Measurements on unstrained KTaO3 (Pm-3m) find a thermal conductivity of 13.1 W/(m K) (300 K). With PET-OMAD-S (machine-learned potential), we obtain for potassium metatantalate (KTaO₃) (space group Pm3̄m, #221) (shear strain of +1.2% between the [110] and [001] directions) an average κL at room temperature of 14.51 W/mK and a directionally averaged lattice thermal conductivity at room temperature without isotope scattering of 14.60 W/mK.